crystal  symmetry  system  method  remark  result  observed
potassium scandium tin oxide KScSn$_2$O$_6$  No. 38  -  MACE-MPA-0 (machine-learned potential)  -  minimum optical phonon frequency ω$_{min}$ at the Γ point (imaginary modes negative) 57.54 cm^-1  -
nickel vanadium oxide NiV$_2$O$_6$  No. 12  -  DFT-PBEsol  -  average nearest-neighbor distance at the 6-coordinate Ni site 2.011 angstrom  -
Hf$_3$N$_2$O$_3$  No. 36  -  DFT-r2SCAN  -  E$_{form}$ -3.02 eV atom⁻¹  -
HfTiN2  Pmmn  -  PET-OMat-S (machine-learned potential)  -  cell volume per atom 10.7 Å³/atom  -
Hf$_2$GeO$_6$  No. 164  -  MACE-MPA-0 (machine-learned potential)  without LO-TO splitting  maximum zone-center phonon frequency (no LO-TO splitting) 594 cm^-1  -
Ni2AuSn  Cmcm  -1.2% uniaxial strain along [100]  DFT-PBEsol  -  largest Sn–ligand distance in the first coordination shell 3.008 angstrom; mean transverse strain ε$_{trans}$ 0.555 %  -
Sb2SeTe2  R3m  +1.6% biaxial strain in the (0001) plane  PBE+D4  -  cell volume per atom 30.4 Å³/atom  unstrained Sb2SeTe2 (R-3m): volume 30.32 Å³/atom (302 K, diffraction)
alpha-quartz SiO$_2$  No. 154  +3.6% equibiaxial strain in (0001)  r2SCAN+D4  -  cell volume per atom 13.2 Å³/atom  unstrained SiO2 (P3121): volume 12.62 Å³/atom (diffraction)